First-principles data

1. Ca3AsP2 [P-62m], neutral As interstitial, 36-atom cell: HSE06 theoretical largest spacing between adjacent energy levels near the Fermi level 0.851 eV, theoretical energy of the lowest unoccupied state relative to the highest occupied state 0.000 eV
2. SrCoGe<sub>2</sub> [No. 166], neutral germanium monovacancy (V<sub>Ge</sub>), 32 atoms per supercell: PBEsol (remark: doubtful) M<sub>tot</sub> per cell 3.852 μ_B
3. FeCoGa [No. 107]: r2SCAN (remark: doubtful) lowest q = 0 optical phonon frequency ν<sub>opt</sub> (minus sign if imaginary) 191.6 cm⁻¹
4. Ca<sub>4</sub>InSnGe<sub>4</sub> [No. 83]: MS2 (remark: doubtful: it includes the strain energy of another functional's geometry) E<sub>f</sub> -0.57 eV atom⁻¹
5. CuInSeS [Cc]: PBEsol cell volume per atom 22.3 A^3/atom
6. BaCaAu<sub>2</sub> [No. 123], (110) surface plane, 5.3 Å thick layer: AM05 (remark: doubtful: it includes the strain energy of another functional's geometry) E<sub>surf</sub> 0.67 J/m^2
7. LaScTiIr2 [I-4m2], (100) surface, 4.3 Å film: PBEsol theoretical band gap E<sub>g</sub> 0.00 eV
8. Ti [P6/mmm], Ni substituting for Ti (14-fold site), 1 in 36: MACE-MPA-0 (machine-learned potential) substitution energy 0.24 eV
9. Na3Bi [P-3c1], Si substituting for Bi, 1 in 6: r2SCAN M<sub>tot</sub> per cell 1 μ_B
10. CdSnO<sub>3</sub> [No. 62], selenium dopant on an oxygen site (Se<sub>O</sub>) (3-fold site), 8.33% Se-doped: HSE06 theoretical largest spacing between adjacent energy levels near the Fermi level 1.445 eV, theoretical energy of the lowest unoccupied state relative to the highest occupied state 1.445 eV; vs experiment: undoped CdSnO3 (Pnma): band gap 3.0 eV (powder)
11. Pd2TeSe6 [P-31m], (11-20) surface, 6.7 Å film: r2SCAN VBM depth below vacuum 5.24 eV
12. SrPdNiAl<sub>5</sub> [No. 44]: PET-OMat-S (machine-learned potential) E<sub>f</sub> -0.54 eV atom⁻¹
13. SrIn<sub>2</sub>SnO<sub>6</sub> [No. 148]: PBEsol cell volume per atom 15.5 A^3/atom
14. MgRuIn2 [Cmcm], (110) surface, 9.7 Å film: r²SCAN+rVV10 (remark: doubtful: it includes the strain energy of another functional's geometry) E<sub>surf</sub> 1.42 J/m^2
15. Fe<sub>3</sub>Co<sub>2</sub>Pd [No. 123]: EAM (force field) (remark: doubtful: it relaxed to a cell whose proportions differ from the given one's by over 8%; without LO-TO splitting) highest phonon wavenumber at q = 0 (without LO–TO splitting) 280 cm⁻¹
16. AuGaSe2 [I-42m], (101) surface, 15.4 Å film: HSE06 VBM depth below vacuum 6.51 eV
17. Rb<sub>2</sub>CuAuCl<sub>6</sub> [No. 139], (100) surface plane, 10.5 Å thick layer: r²SCAN+D3(BJ) electron affinity (EA) 5.57 eV
18. α-PbO2-type GeO<sub>2</sub> [No. 60]: r2SCAN incompressibility 260 GPa; vs experiment: bulk modulus 256 GPa (powder, diamond-anvil X-ray diffraction)
19. Sr<sub>3</sub>Ca<sub>3</sub>Sn<sub>10</sub> [No. 5]: LDA (remark: doubtful: it includes the strain energy of another functional's geometry) ΔE<sub>mix</sub> vs. Cmcm Sr<sub>3</sub>Sn<sub>5</sub> and Cmcm Ca<sub>3</sub>Sn<sub>5</sub> 17.09 meV per atom
20. Hg<sub>2</sub>ZnSeTe<sub>2</sub> [No. 8]: PET-OMat-S+D3(BJ) (machine-learned potential) (remark: without LO-TO splitting) highest phonon wavenumber at q = 0 (without LO–TO splitting) 208 cm⁻¹
21. Rb<sub>2</sub>MgCl<sub>2</sub>Br<sub>2</sub> [No. 139], (100) surface plane, 12.5 Å thick layer: PET-MAD-S 1.6 (machine-learned potential) E<sub>surf</sub> 0.26 J/m^2
22. CaHgGe [No. 129]: r2SCAN electronic DOS in a window of about ±0.4 eV centered on the Fermi energy 0.257 states/eV per atom
23. lithium niobate-type ZnGeO<sub>3</sub>, iron dopant on a germanium site (Fe<sub>Ge</sub>), 1 out of 8: r2SCAN M<sub>tot</sub> per cell 4 μ_B, highest spin moment of any atom 3.461 μ_B
24. TaMo<sub>3</sub>CN [No. 44]: MS-PBEl (remark: doubtful: it includes the strain energy of another functional's geometry) E<sub>f</sub> -0.24 eV atom⁻¹